Within HSE06@PBE, HgZnS2 in Cm (+3% uniaxial strain along [010]) is found to have a calculated band gap of 1.52 eV.
ScZn2 in I41/amd was studied in DFT-PBE, where its calculated band gap equals 0.00 eV.
Within DFT-PBEsol, a sheet of Ca2FeO3Cl is found to have a calculated band gap of 0.00 eV.
Within HSE06@PBE, ordered SnGe0.5Si1.5N4 in Pm, monoclinic (-1.2% axial strain in the [001] direction) is found to have a calculated band gap of 3.21 eV.
Within DFT-PBEsol, Sr2TiSnO6 in P4/mmm, tetragonal is found to have a calculated band gap of 1.87 eV.
Within DFT (LDA), SnSi11 in Cm, monoclinic (P = 2 GPa) is found to have a calculated band gap of 0.00 eV.
Within HSEsol, ordered InP0.5As0.5 in P3m1, trigonal (+2% (0001) biaxial strain) is found to have a calculated band gap of 0.46 eV.
3R-CaSi2 in R-3m (-1.2% biaxial strain in the (0001) plane) was studied in DFT-PBEsol, where its calculated band gap equals 0.00 eV. When unstrained CaSi2 (3-layer polytype, R-3m) is measured, the band gap is 0 eV (metallic, no gap).